With DFT (LDA), we obtain for L12 HfIr3 a volume of 15 Å³ per atom. In the lab, HfIr3 (Pm-3m) shows a volume of 15.23 Å³/atom (diffraction).
With PET-OMAD-S+D3(BJ) (machine-learned potential), we obtain for LaYGeI2 (R3m) (+1% biaxial strain in the (0001) plane) a volume of 32 Å³ per atom.
With DFT-PBE, we obtain for NaLiNb2O6 (Cmmm) a volume of 12 Å³ per atom.
Calculations on TiCr3N2 (Imm2) with DFT-r2SCAN yield a volume of 10 Å³ per atom.
Calculations on Al2Cu (C2/m) (-0.5% biaxial strain in the (001) plane) with DFT-r2SCAN yield a volume of 14 Å³ per atom. Experiment gives unstrained Al2Cu (I4/mcm) a volume of 14.96 Å³/atom (diffraction).
Calculations on ordered Hf0.5Zr0.5N (P-6m2) (+1.6% biaxial strain in the (0001) plane) with DFT-PBEsol yield a volume of 12 Å³ per atom.
With DFT-PBEsol, we obtain for Nb3WO8 (Cmmm) (at 9 GPa) a volume of 11 Å³ per atom.
With DFT-PBE, we obtain for Na3PSe3 (P213) a volume of 26 Å³ per atom.
With DFT (LDA), we obtain for CaPbZr2O6 (P4/mmm) a volume of 14 Å³ per atom.
Calculations on InGa2AlSe6 (R3) (-0.8% biaxial strain in the (0001) plane) with PET-MAD-S 1.6 (machine-learned potential) yield a volume of 22 Å³ per atom.
Calculations on matlockite-type CaFCl (+3.6% biaxial strain in the (100) plane) with PET-MAD-S 1.6 (machine-learned potential) yield a volume of 18 Å³ per atom. In the lab, unstrained CaFCl (P4/nmm) shows a volume of 17.23 Å³/atom (diffraction).
Calculations on TaWSe2S2 (P3m1) with PBE+D3(BJ) yield a volume of 19 Å³ per atom.
Calculations on BaSr2V3O9 (C2221) with PBE+U yield a volume of 13 Å³ per atom.
Calculations on ZrSnO4 (P-4m2) with SevenNet-l3i5 (machine-learned potential) yield a volume of 12 Å³ per atom.
Calculations on Na2PdAs2 (Cmcm) with DFT-PBE yield a volume of 23 Å³ per atom.
Calculations on GeSc2TeS3 (Imm2) with DFT (LDA) yield a volume of 21 Å³ per atom.
Calculations on Pb2ZrTiO6 (P4/mmm) (at 5 GPa, started as Cmmm) with DFT-PBE yield a volume of 13 Å³ per atom.
Calculations on HfNb2N3 (P-3m1) with DFT-PBE yield a volume of 11 Å³ per atom.
Calculations on alpha-W with rev-vdW-DF2 yield a volume of 16 Å³ per atom. Measurements on W (Im-3m) find a volume of 15.85 Å³/atom (diffraction).
Calculations on Cu2AlInTe4 (I-4) with PET-OMat-S (machine-learned potential) yield a volume of 30 Å³ per atom.
With MACE-MPA-0 (machine-learned potential), we obtain for MnTe2 (Pa-3) (+3% biaxial strain in the (110) plane) a volume of 26 Å³ per atom. In experiments on unstrained MnTe2 (Pa-3), the volume is 27.89 Å³/atom (diffraction).
With DFT (LDA), we obtain for SbNiS3 (C2/m) (at 3 GPa) a volume of 18 Å³ per atom.
With PET-OMAD-S (machine-learned potential), we obtain for YSc2Ga3N6 (P3m1) a volume of 11 Å³ per atom.
Calculations on Hg-1223 (HgBa2Ca2Cu3O8) (-1.5% biaxial strain in the (100) plane) with CHGNet 0.3.0 (machine-learned potential) yield a volume of 15 Å³ per atom.